Calculated properties

DFT (r2SCAN) run on CuLa3SiS7 in P6_3 finished: enthalpy of formation = -1.91 eV per atom
DFT (r2SCAN) run on L10 ZnPd in P4/mmm finished: enthalpy of formation = -0.59 eV per atom
DFT (r2SCAN) run on ScCu2Al in Fm-3m finished: enthalpy of formation = -0.43 eV per atom
r2SCAN+rVV10 run on rock-salt ScSb in Fm-3m finished: enthalpy of formation = -1.13 eV per atom [expt.: formation enthalpy -224 kJ/mol (298 K, direct synthesis calorimetry)]
DFT (r2SCAN) run on Nb24B16P in I4/m, no spin finished: enthalpy of formation = -0.58 eV per atom
DFT (r2SCAN) run on Fe13Re3 in Amm2 finished: enthalpy of formation = 0.05 eV per atom
DFT (r2SCAN) run on Mo4GaSe4S4 in F-43m finished: enthalpy of formation = -0.85 eV per atom
DFT (r2SCAN) run on GaPtLaH2 in P6_3/mmc finished: enthalpy of formation = -0.82 eV per atom
r2SCAN+rVV10 run on Ca6Si2O in P2_1/c finished: enthalpy of formation = -1.05 eV per atom
DFT (r2SCAN) run on Nb12MnBi3O36 in P1 finished: enthalpy of formation = -2.61 eV per atom
r2SCAN+rVV10 run on cinnabar-type mercuric selenide in P3_221 finished: enthalpy of formation = -0.25 eV per atom [expt.: HgSe (F-43m): formation enthalpy -43.3 kJ/mol]
DFT (r2SCAN) run on TiDySbO6 in P312 finished: enthalpy of formation = -2.85 eV per atom